With r2SCAN+rVV10, we obtain for orthorhombic ordered Rb<sub>3</sub>OBr<sub>0.5</sub>Cl<sub>0.5</sub> (space group Cmmm, orthorhombic) a cell volume per atom of 30.9 A^3/atom.
Calculations on Mg3PdIn3Ge2 (space group P-62m) with DFT-r2SCAN yield a cell volume per atom of 20.5 A^3/atom.
Calculations on tetragonal Ca<sub>2</sub>Pd<sub>4</sub>InSb<sub>3</sub> (space group P-4m2, tetragonal) with DFT-r2SCAN yield a cell volume per atom of 22.2 A^3/atom.
With r2SCAN+rVV10, we obtain for orthorhombic Rb<sub>2</sub>CoPd<sub>2</sub>S<sub>4</sub> (space group Fmmm, orthorhombic) a cell volume per atom of 23.5 A^3/atom.
With DFT-r2SCAN, we obtain for monoclinic Sc<sub>3</sub>Co<sub>2</sub>Sn<sub>4</sub> (space group C2/m, monoclinic) a cell volume per atom of 20.4 A^3/atom.
Calculations on Fe3Br8 (space group C2/m) with r2SCAN+U+rVV10 yield a cell volume per atom of 29.7 A^3/atom.
Calculations on orthorhombic CsCaYF<sub>6</sub> (space group Imma, orthorhombic) with DFT-r2SCAN yield a cell volume per atom of 21.8 A^3/atom.
Calculations on tetragonal Ba<sub>2</sub>Cu<sub>3</sub>AuSb<sub>4</sub> (space group P-4m2, tetragonal) with DFT-r2SCAN yield a cell volume per atom of 24.4 A^3/atom.
Calculations on orthorhombic Ti<sub>2</sub>Co<sub>3</sub>Pt<sub>3</sub> (space group Pmmm, orthorhombic) with DFT-r2SCAN yield a cell volume per atom of 13.4 A^3/atom.
With DFT-r2SCAN, we obtain for PrC6N9 (space group Cmcm, orthorhombic) a cell volume per atom of 14.8 A^3/atom. In the lab, it shows a volume of 14.39 Å³/atom (diffraction).
With DFT-r2SCAN, we obtain for hexagonal Nb<sub>7</sub>Fe<sub>6</sub>B<sub>8</sub> (space group P6/m, hexagonal) a cell volume per atom of 10.9 A^3/atom.
Calculations on monoclinic CaSiO<sub>3</sub> (space group C2/m, monoclinic) with DFT-r2SCAN yield a cell volume per atom of 12.1 A^3/atom. Measurements on CaSiO3 (P-1) find a volume of 13.26 Å³/atom (diffraction).
With r2SCAN+U+rVV10, we obtain for monoclinic Mn<sub>2</sub>PtBr<sub>8</sub> (space group C2/m, monoclinic) a cell volume per atom of 29.5 A^3/atom.
With DFT-r2SCAN, we obtain for MoMn3Pd12 (space group P4/mmm) a cell volume per atom of 14.9 A^3/atom.
Calculations on rhombohedral SrCo<sub>3</sub>(CO<sub>3</sub>)<sub>4</sub> (space group R3, rhombohedral) with r2SCAN+U yield a cell volume per atom of 10.6 A^3/atom.
Calculations on tetragonal WPt<sub>2</sub>Cu (space group P4/mmm, tetragonal) with DFT-r2SCAN yield a cell volume per atom of 14.4 A^3/atom.